{"formula": "ordered AgBr0.75I0.25", "sg": "Pm-3m", "xc": "vdW-DF-cx", "computed energy gap [eV]": 0.72, "experiment": "AgBr0.75I0.25 (alloy, Fm-3m): band gap = 2.45 eV (4.2 K, analysis of the indirect optical absorption edge)"}
{"formula": "CaCoOS", "sg": "Cmc21", "case": "under +3% shear between [010] and [100]", "xc": "HISS", "computed energy gap [eV]": 4.06}
{"formula": "SrClBr", "sg": "R-3m", "case": "lattice fixed to that of BaClBr", "xc": "optB88-vdW", "computed energy gap [eV]": 4.35}
{"formula": "ZnMn2SnO6", "sg": "R3", "xc": "HSE06 hybrid DFT", "computed energy gap [eV]": 2.06}
{"formula": "InO", "sg": "I4/mmm", "xc": "optB88-vdW", "computed energy gap [eV]": 0.48}
{"formula": "Sr3Al2O6", "sg": "I4/mmm", "case": "-0.8% biaxial strain in the (001) plane", "xc": "HSE06 hybrid DFT", "computed energy gap [eV]": 3.59, "experiment": "unstrained Sr3Al2O6 (Pa-3): band gap = 6.3 eV"}
{"formula": "BaTaNO2", "sg": "P4mm", "xc": "DFT-LDA", "computed energy gap [eV]": 1.20, "experiment": "BaTaNO2 (Pm-3m): band gap = 1.88 eV (powder, UV-vis diffuse reflectance)"}
{"formula": "ordered Hf0.2Zr0.8Se2", "sg": "P-3m1", "xc": "r²SCAN+rVV10", "computed energy gap [eV]": 0.61}
{"formula": "Fr2AuCl5", "sg": "P4/mmm", "case": "lattice fixed to that of Fr2CuCl5", "xc": "HSE06 hybrid DFT", "computed energy gap [eV]": 0.00}
{"formula": "Au5Ag", "sg": "P4/mmm", "case": "on the lattice of Au5Cu", "xc": "DFT (PBEsol)", "computed energy gap [eV]": 0.00}
{"formula": "Ni8B3C", "sg": "P422", "xc": "DFT (PBEsol)", "computed energy gap [eV]": 0.00}
{"formula": "InGaS3", "sg": "Cmc21", "case": "(010) biaxial strain, ε = -0.75%", "xc": "HSE12+SOC", "computed energy gap [eV]": 3.21, "experiment": "unstrained InGaS3 (P61): band gap = 2.73 eV (imaging spectroscopic ellipsometry)"}
{"formula": "BaMgLi2V2O8", "sg": "P-3", "xc": "DFT-LDA", "computed energy gap [eV]": 3.86}
{"formula": "inverse spinel Mg2TiO4", "sg": "Imma", "xc": "r2SCAN meta-GGA", "computed energy gap [eV]": 3.13}
{"formula": "NiAgCu2", "sg": "I-4m2", "xc": "HSE06 hybrid DFT", "computed energy gap [eV]": 0.00}
{"formula": "HfSiC2", "sg": "Pmc21", "case": "-2.4% biaxial strain in the (001) plane", "xc": "r2SCAN meta-GGA", "computed energy gap [eV]": 0.50}
{"formula": "GeSeSO8", "sg": "Cm", "xc": "DFT-LDA", "computed energy gap [eV]": 2.87}
{"formula": "delafossite CuInO2", "sg": "R-3m", "case": "+3.6% shear strain between [11-20] and [1-100]", "xc": "HISS", "computed energy gap [eV]": 2.66}
{"formula": "CsRbHCl", "sg": "R3m", "xc": "LC-ωPBE", "computed energy gap [eV]": 9.39}
{"formula": "Sr2PdO4", "sg": "Cmmm", "xc": "HSE06 hybrid DFT", "computed energy gap [eV]": 2.38}
{"formula": "2H-SiC", "sg": "P63mc", "case": "+2.4% strain applied along the [1-100] axis", "xc": "evGW0@r²SCAN", "computed energy gap [eV]": 3.26, "experiment": "unstrained SiC (2H, P63mc): band gap = 3.2 eV"}
{"formula": "K3RbSn2As4", "sg": "Cm", "xc": "HSE06 hybrid DFT", "computed energy gap [eV]": 1.56}
{"formula": "Ta4WMoAg2", "sg": "Amm2", "xc": "HSE06 hybrid DFT", "computed energy gap [eV]": 0.00}
{"formula": "V5Ru", "sg": "Cmmm", "case": "(100) biaxial strain, ε = -1.5%", "xc": "optB88-vdW", "computed energy gap [eV]": 0.00}
{"formula": "ZrAl2", "sg": "P6/mmm", "xc": "HISS", "computed energy gap [eV]": 0.00, "experiment": "ZrAl2 (P63/mmc): band gap = 0 eV (a metal, no gap)"}
{"formula": "ZrS2", "sg": "R-3m", "xc": "evGW0@r²SCAN", "computed energy gap [eV]": 1.83, "experiment": "ZrS2 (1T octahedral layered, P-3m1): band gap = 1.68 eV"}
{"formula": "MgInAlTe4", "sg": "I-4", "case": "+2% strain applied along the [100] axis", "xc": "HSE06 hybrid DFT", "computed energy gap [eV]": 2.26}
{"formula": "Mg3InAlS6", "sg": "R3m", "xc": "GW (G0W0 from HSE06)", "computed energy gap [eV]": 2.04}
{"formula": "ordered Mg0.5Hg0.5S", "sg": "R3m", "case": "3 GPa", "xc": "LMBJ", "computed energy gap [eV]": 1.90}
{"formula": "VTaCSe2", "sg": "P3m1", "case": "(11-20) biaxial strain, ε = +0.75%", "xc": "PBEsol+DMFT", "computed energy gap [eV]": 0.00}
{"formula": "GaBAs2", "sg": "P3m1", "case": "-1.2% biaxial strain in the (0001) plane", "xc": "r2SCAN meta-GGA", "computed energy gap [eV]": 0.25}
{"formula": "2H-WS2", "sg": "P63/mmc", "case": "at 6 GPa", "xc": "r²SCAN+D3(BJ)", "computed energy gap [eV]": 0.80, "experiment": "WS2 (2H, P63/mmc) at ambient pressure: band gap = 1.35 eV (single crystal, 300 K, indirect, optical absorption)"}